We ran HSE06 on BeSiB2As4 (I-4) and found that its computed least direct gap is 1.60 eV and its computed band gap with spin-orbit coupling is 1.35 eV.

As measured, NiBi (P63/mmc) has a formation enthalpy of -7.4 kJ/mol (298.15 K, solution calorimetry in liquid Bi). When nickel bismuthide (NiBi) (Pmma) is calculated with r2SCAN+rVV10, the formation energy is 0.05 eV per atom.

When Lu2MgO4 (Fd-3m) is calculated with r2SCAN, the computed band gap is 4.19 eV.

When Mg13NbV6F40 (Pmmm) is calculated with r2SCAN+U, the density is 3.52 g/cm³ and the energy above competing phases is 40 meV/atom.

We ran r2SCAN on Mn2Ir3PdAu (Cmmm) and found that its net magnetic moment is 0.00 μB per atom.

We ran r2SCAN on a neutral vacancy on the Al sublattice in TaPtAl (Imma) (in the aluminum-rich limit) and found that its formation energy is 2.79 eV.

We ran r2SCAN on WOsIr2 (Pmmn) and found that its shear modulus is 235 GPa and its Young's modulus is 587 GPa.

When Hg2Nb8N7 (P-3m1) is calculated with r2SCAN, the net magnetic moment is 0.00 μB per atom.

We ran the study of adsorption in HSE06+D4 (starting from r2SCAN's structures) on the Zr3TaC4(201) surface (Cmmm) and found that its adsorption energy of H by HSE06+D4 is -0.41 eV.

We ran PBEsol on Ni7Si (Fm-3m) and found that its density is 8.78 g/cm³, its energy above competing phases is 20 meV/atom and its states at Fermi level is 1.34 per eV per atom.

When the La2Ir3Al9(100) surface (Cmcm) is calculated with r2SCAN, the surface energy is 1.56 J/m².

We ran r2SCAN on Cs3Ir6Ge5Si (Imm2) and found that its net magnetic moment is 0.00 μB per atom.

When PbSnSe2 (P4mm) is calculated with vdW-DF3-opt2, the volume is 28.4 Å³ per atom.

We ran r2SCAN on Ca7Al4Ge6 (Cmmm) (face: (0 1 0), rich: Ge) and found that its surface energy of the lowest termination of (010) at the Ge-rich limit is 0.49 J/m².

When Na2PbSn(SO4)3 (P213) is calculated with r2SCAN, the bulk modulus is 36 GPa.

We ran r2SCAN on TiNb15Co16Ge12Si4 (I-43m) and found that its net magnetic moment is 0.00 μB per atom.

We ran HSE06 on Mg3Al4O9 (P-1) and found that its volume is 9.3 Å³ per atom.

We ran r2SCAN on the (100) surface of Sn2Nb2O7 (Iba2) (remark: may be polar) and found that its surface energy is 1.16 J/m².

We ran r2SCAN on perovskite CdVO3 (remark: the magnetic order is undecided) and found that its net magnetic moment is 0.20 μB per atom.

We ran HSEsol on CuPSe (Pnma) and found that its density is 5.08 g/cm³ and its energy above competing phases is 25 meV/atom.

When Pt5Zn2 (Ibam) is calculated with r2SCAN, the net magnetic moment is 0.00 μB per atom.

When Zn11SnTe8Se4 (P1) is calculated with r2SCAN, the density is 5.50 g/cm³, the energy above competing phases is 58 meV/atom and the cohesive energy is 2.57 eV/atom.

We ran r2SCAN on NbCoAl (Pnma) and found that its formation energy is -0.37 eV per atom.

When Mg7Ga8SiSe12S8 (P3m1) is calculated with HSE06+D3, the volume is 21.2 Å³ per atom.